Computed values

DFT-PBEsol predicts that Ru3Rh (No. 25) has a calculated E_gap of 0.00 eV.

r2SCAN+D4 predicts that Na9Ga4 (Cmcm) (+2% biaxial strain in the (001) plane) has a calculated E_gap of 0.00 eV.

DFT-HSE06 predicts that BaCaZrTiO6 (F-43m) (on the lattice of SrCaZrTiO6) has a calculated E_gap of 3.98 eV.

DFT-r2SCAN predicts that SnTiO3 (No. 38) (lattice parameters set to GeTiO3 values) has a calculated E_gap of 1.32 eV. Experimentally, unstrained SnTiO3 (R-3) has a band gap of 1.82 eV (powder, diffuse reflectance).

RPBE gives CsPbCl3 (No. 221) (lattice parameters set to CsPbBr3 values) a calculated E_gap of 2.85 eV.

optB88-vdW gives AuGaSSe (R3m) (on the lattice of InGaSSe) a calculated E_gap of 0.00 eV.

DFT-HSE06 gives CuPt-ordered GaP0.5As0.5 (uniaxial [0001] strain of +0.8%) a calculated E_gap of 1.57 eV. Measurements on unstrained GaP0.5As0.5 (alloy, F-43m) find a band gap of 2.0 eV (300 K).

HSE06@PBE gives M'-YTaO4 (P2/c) (started as P2/c) a calculated E_gap of 5.93 eV. Measurements on it find an optical gap of 5.1 eV (at an unstated temperature, from absorption and luminescence, on a powder).

DFT-PBEsol gives Sc3AlN4 (Cmmm) (+1.6% biaxial strain in the (001) plane) a calculated E_gap of 0.17 eV.

HSE06@PBE gives Ag2S (Cmcm) (-1.6% biaxial strain in the (001) plane) a calculated E_gap of 2.23 eV. When unstrained Ag2S (α, acanthite, P21/c) is measured, the band gap is 0.9 eV (300 K, direct).

HSE06@PBE predicts that cubic perovskite RbMgF3 has a calculated E_gap of 9.14 eV.

DFT (LDA) predicts that Cd4Ca4As3PCl4 (P-6m2) (+0.5% biaxial strain in the (0001) plane) has a calculated E_gap of 0.00 eV.

DFT-PBE gives MnZr2Al (Fm-3m) a calculated E_gap of 0.00 eV.

HSE06@PBE predicts that B4 ZnO (uniaxially strained by +1.5% along [11-20], zero transverse strain) has a calculated E_gap of 2.53 eV. Experiment gives unstrained ZnO (P63mc) a band gap of 3.44 eV.

PW91 gives PtMn3 (Pm-3m) (on the lattice of PtNi3) a calculated E_gap of 0.00 eV. Measurements on unstrained PtMn3 (cubic L1_2, Pm-3m) find a band gap of 0 eV (metallic, no gap).

DFT-PBEsol gives MnFe2Co2Ni7 (No. 38) (biaxial ε∥ = -3.6%, (001) plane) a calculated E_gap of 0.00 eV.

DFT-PBEsol predicts that cubic PrO2 (at p = 4 GPa) has a calculated E_gap of 0.00 eV. In experiments on PrO2 (fluorite, Fm-3m) at ambient pressure, the band gap is 2.0 eV (powder, diffuse reflectance).

PBE0 predicts that Ba3ZrTi2O9 (No. 99) has a calculated E_gap of 3.97 eV.

DFT-PBE predicts that SrPd2As2 (I4/mmm) (at 8 GPa) has a calculated E_gap of 0.00 eV. Measurements on SrPd2As2 (I4/mmm) at ambient pressure find a band gap of 0 eV (a metal, no gap).

DFT-r2SCAN predicts that Mo8N5 (P-4m2) has a calculated E_gap of 0.00 eV.

DFT-PBE predicts that In3AlN3As (No. 156) has a calculated E_gap of 0.00 eV.

LAK gives ordered In0.5Ga0.5N (No. 187) a calculated E_gap of 0.57 eV. Experimentally, In0.5Ga0.5N (alloy, wurtzite, P63mc) has a band gap of 1.75 eV (film, 295 K, optical absorption).

DFT-r2SCAN gives a sheet of WTeSe a calculated E_gap of 1.37 eV.

DFT-PBE predicts that Si2GeO6 (No. 5) has a calculated E_gap of 4.56 eV.